Calculated properties

According to DFT (r2SCAN), monoclinic Cd2MgHgS2Te2 in #8 has a formation energy from the elements of -0.68 eV/atom. According to MACE-MPA-0 (machine-learned potential), Li3Al2GaO6 in C2/m has a formation energy from the elements of -2.60 eV/atom. According to DFT-LDA, hexagonal MnRuAs (manganese ruthenium arsenide) in #189 (remark: doubtful: it includes the strain energy of another functional's geometry) has a formation energy from the elements of 0.01 eV/atom. According to DFT-LDA, CdScInO4 in R3m (remark: doubtful: it includes the strain energy of another functional's geometry) has a formation energy from the elements of -2.37 eV/atom. According to DFT-LDA, tetragonal WTiO4 (tungsten titanium oxide) in #113 (remark: doubtful: it includes the strain energy of another functional's geometry) has a formation energy from the elements of -2.81 eV/atom. At the DFT (PBE) level, A15 Nb3Sn in Pm-3n shows a formation energy from the elements of -0.18 eV/atom. In the lab, NbSn0.3333 (alloy, Pm-3n) shows a formation enthalpy of -21.59 kJ/mol (298 K, Knudsen effusion mass spectrometry at high temperature). According to revPBE, monoclinic Al4AsPSb2 in #8 (remark: doubtful: it includes the strain energy of another functional's geometry) has a formation energy from the elements of -0.34 eV/atom. According to MACE-MPA-0 (machine-learned potential), a freestanding sheet of monoclinic TaMoAs2I2 in #8 (1 layer thick) (remark: doubtful: it includes the strain energy of another functional's geometry) has a formation energy from the elements of -0.06 eV/atom. According to PBE+D3(BJ), trigonal bismuth tellurium iodide in #156 has a formation energy from the elements of -0.51 eV/atom. Experimentally, it has a formation enthalpy of -82.58 kJ/mol, or -0.2853 eV/atom (298 K, EMF data of Aliev and Babanly 2008). At the DFT (r2SCAN) level, monoclinic ScInAlGaN4 in #6 (remark: doubtful: it includes the strain energy of another functional's geometry) shows a formation energy from the elements of -1.01 eV/atom. At the PW91 level, hexagonal intermetallic ZrRuV in #189 (remark: doubtful: it includes the strain energy of another functional's geometry) shows a formation energy from the elements of -0.18 eV/atom. At the DFT (PBE) level, a freestanding sheet of Zr2TiSnS5Se3 (remark: doubtful: it includes the strain energy of another functional's geometry) shows a formation energy from the elements of -1.09 eV/atom. According to MACE-MPA-0+D3(BJ) (machine-learned potential), Ga3Al3As3SbP2 in P31m has a formation energy from the elements of -0.37 eV/atom. At the PET-MAD-S 1.6 (machine-learned potential) level, monoclinic iridium(IV) selenide in #12 shows a formation energy from the elements of -0.39 eV/atom. According to DFT (PBE), Zr2Pt2SiGe3 in Pm has a formation energy from the elements of -0.59 eV/atom. At the DFT (PBE) level, Cs2PbCdCl6 in P4/mmm (remark: doubtful: it includes the strain energy of another functional's geometry) shows a formation energy from the elements of -1.54 eV/atom.